Calculated properties

NiAs-type chromium monoarsenide; LDA; magnetization M 1.1 μB/atom; vs experiment: CrAs (zincblende, F-43m): saturation moment per atom = 1.5 μB (film, 300 K, epitaxial on GaAs(001), field in plane, SQUID magnetometry)
TaTi₃ intermetallic (Fm3̄m); PBE; magnetization M 0.3 μB/atom
ErZn intermetallic (Pm3̄m), on the lattice of LaZn; revPBE; magnetization M 1.2 μB/atom
MgZnCo₂F₁₀ (magnesium zinc cobalt fluoride) (C2); WC; magnetization M 0.6 μB/atom
FeCoPdNi (Pmmm); PBE; magnetization M 1.4 μB/atom; vs experiment: Fe0.25Co0.25Ni0.25Pd0.25 (alloy, Fm-3m): saturation moment per atom = 1.458 μB (50 K, isothermal magnetization curve)
elemental manganese (Fmmm), at 5 GPa; PBE; magnetization M 0.0 μB/atom
W₅Re₁₂Fe₁₂ intermetallic (I4̄3m); PBE; magnetization M 0.7 μB/atom
FePd (P63/mmc); PBEsol; magnetization M 1.6 μB/atom; vs experiment: FePd (disordered fcc, Fm-3m): saturation moment per atom = 1.5 μB (298 K, atomically disordered)
MnAu₂ intermetallic (I4/mmm); PBEsol; magnetization M 1.3 μB/atom; vs experiment: saturation moment per atom = 1.16 μB (in a saturating field, field-induced ferromagnetic state, above 20 kOe)
CrCTe (Pmn2₁); LDA; magnetization M 0.7 μB/atom
Ti₃VO₈ (titanium vanadium oxide) (Cm), -2% biaxial strain in the (001) plane; r2SCAN; magnetization M 0.1 μB/atom
Sc2InAl3Cu3O12 (Cm); r2SCAN; magnetization M 0.1 μB/atom
V₂AlO₄ (vanadium aluminum oxide) (I4₁/amd), -1.5% biaxial strain in the (001) plane; PBEsol; magnetization M 0.0 μB/atom
Co3Ir (Pmm2), +3% biaxial strain in the (001) plane, other dimensions held; PBEsol; magnetization M 1.4 μB/atom
CuCoPtNi intermetallic (Pmmm); MS2; magnetization M 0.8 μB/atom
manganese(II) aluminate (Fd3̄m), on the lattice of MnV2O4; r2SCAN; magnetization M 0.7 μB/atom
triiron carbide (Pnma); PBEsol; magnetization M 1.3 μB/atom; vs experiment: saturation moment per atom = 1.2 μB (cementite, 291 K, average per Fe atom at 18 C)
CoNi₃ intermetallic (R3̄m), -0.5% uniaxial strain along [0001]; LDA; magnetization M 0.8 μB/atom; vs experiment: unstrained CoNi3 (alloy, Fm-3m): saturation moment per atom = 0.9625 μB (magnetic induction)
SrNiO₂ (strontium nickel oxide) (Cmcm), spins alternating (100) planes; LDA; magnetization M 0.0 μB/atom
Fe₂AsCl, nanosheet; PBE; magnetization M 1.2 μB/atom
SrMn₆B₄ (strontium manganese boride) (P3̄m1); PBE; magnetization M 1.1 μB/atom
MnFeNi₂ intermetallic (Pmmm); PBEsol; magnetization M 0.0 μB/atom
MgNiO₂ (magnesium nickel oxide) (R3̄m); PBEsol; magnetization M 0.5 μB/atom
CaMn₃Te₄ (calcium manganese telluride) (P3̄m1); LDA (remark: not the ground state); magnetization M 1.5 μB/atom
RuPd₂Co₃Si₃ (ruthenium palladium cobalt silicide) (Amm2), +1.5% shear strain between [001] and [100]; r2SCAN; magnetization M 0.4 μB/atom
FeCoNi intermetallic (Imm2); WC; magnetization M 1.6 μB/atom; vs experiment: Fe0.333Co0.333Ni0.333 (alloy, Fm-3m): saturation moment per atom = 1.702 μB (5 K, SQUID magnetometry)
NiFe intermetallic (R3̄m); r2SCAN; magnetization M 1.7 μB/atom; vs experiment: NiFe (alloy, Fm-3m): saturation moment per atom = 1.64 μB (magnetic induction)
WFe₂ Laves phase; PBE (remark: doubtful); magnetization M 0.4 μB/atom
Mn₂Pt₃Ni₃ intermetallic (P4mm), +3% uniaxial strain along [100], other dimensions held; PBEsol; magnetization M 1.2 μB/atom
Fe2Co3Ag3 (P4mm), on the lattice of Fe2Co3Cu3; r2SCAN; magnetization M 1.3 μB/atom
Sr4Mn6O18I (I23); r2SCAN; magnetization M 0.4 μB/atom
NaMnSb (sodium manganese antimonide) (P4/nmm); PBEsol; magnetization M 0.0 μB/atom